Computed values

| compound | symmetry | theory | remark | compression modulus [GPa] | measured |
|---|---|---|---|---|---|
| cubic Ag1 In1 Sn1 | F-43m | DFT (PBEsol) | - | 64 | - |
| orthorhombic Al2 Ge2 Sr1 | Fmmm | r2SCAN meta-GGA | doubtful: it relaxed to a cell whose proportions differ from the given one's by over 8% | 51 | - |
| monoclinic C1 Sn1 Ti2 | C2/m | DFT (PBEsol) | - | 141 | C1 Sn1 Ti2 (MAX 211): bulk modulus = 152 GPa (anvil cell compression) |
| trigonal C2 Nb2 Ta1 V1 | P3m1 | DFT (PBEsol) | - | 238 | - |
| Cu2In2SeS3 | C2 | PET-OMat-S (machine-learned potential) | - | 61 | - |
| rhombohedral Al3 Cu1 Ni1 | R3m | EAM (force field) | doubtful: it relaxed to a cell whose proportions differ from the given one's by over 8% | 90 | - |
| orthorhombic Co2 Ni1 Pt6 | Fmmm | MACE-MPA-0 (machine-learned potential) | - | 246 | - |
| tetragonal Fe5 Mn2 Ni7 | P4/mmm | MACE-MPA-0 (machine-learned potential) | - | 148 | - |
| orthorhombic Fr1 Na2 P1 | Pmmn | PET-MAD-S 1.6 (machine-learned potential) | - | 20 | - |
| rhombohedral Ag3 Pt1 | R-3m | DFT (PBEsol) | - | 156 | - |
| CaIn2Ir4Sn4 | I-42m | SevenNet-l3i5 (machine-learned potential) | - | 101 | - |
| trigonal Br6 Ir1 Li2 | P-31m | rVV10 | - | 20 | - |
| orthorhombic Al2 B1 In1 P4 | Amm2 | SevenNet-l3i5 (machine-learned potential) | - | 67 | - |
| monoclinic Nb1 P2 Ta1 | C2 | DFT (PBEsol) | - | 211 | - |
| tetragonal In1 K1 Te2 | I4/mcm | PET-OMat-S (machine-learned potential) | - | 15 | - |
| tetragonal Al2 Nb3 | P4/mbm | PET-MAD-S 1.6 (machine-learned potential) | - | 146 | - |
| PdAu2In | I-4m2 | PET-OMAD-S (machine-learned potential) | - | 147 | - |
| FrK2Ag3Bi2 | R-3m | HSE06 hybrid DFT | - | 17 | - |
| CdHg4Te5 | I-4 | PBEsol+D3 | - | 51 | - |
| orthorhombic iron tetraboride | Pnnm | SevenNet-0 (machine-learned potential) | - | 200 | bulk modulus = 252 GPa (orthorhombic Pnnm, 300 K, single crystal X-ray diffraction in diamond anvil cell) |
| rhombohedral Li1 O3 Ru1 | R3c | MACE-MPA-0 (machine-learned potential) | - | 144 | - |
| tetragonal Au1 Ga5 Te8 | P-42m | PET-OMat-S (machine-learned potential) | - | 28 | - |
| Si3GeC4 | Amm2 | GFN1-xTB (tight binding) | - | 184 | - |
| orthorhombic H3 Li1 O6 Si2 | Fdd2 | DFT (PBEsol) | - | 36 | - |
| orthorhombic Cd1 La3 Li2 Pd3 | Amm2 | PET-OMAD-S (machine-learned potential) | - | 53 | - |
| VIr3In2 | P4/mmm | SevenNet-0 (machine-learned potential) | - | 184 | - |
| Ag2In2TeS3 | C2 | PET-MAD-S 1.6 (machine-learned potential) | - | 49 | - |
| trigonal C1 Hf4 N3 | P-3m1 | MACE-MPA-0 (machine-learned potential) | - | 268 | - |
| rhombohedral Hf1 S2 Sn1 | R-3m | DFT (PBEsol) | - | 59 | - |
| hexagonal Au1 C2 S1 V4 | P-6m2 | SevenNet-0 (machine-learned potential) | - | 194 | - |
| tetragonal Ag1 Cu1 Sn1 | I4/mmm | PET-OMAD-S (machine-learned potential) | - | 88 | - |
| orthorhombic Al1 As3 B3 N1 | Amm2 | r2SCAN meta-GGA | - | 141 | - |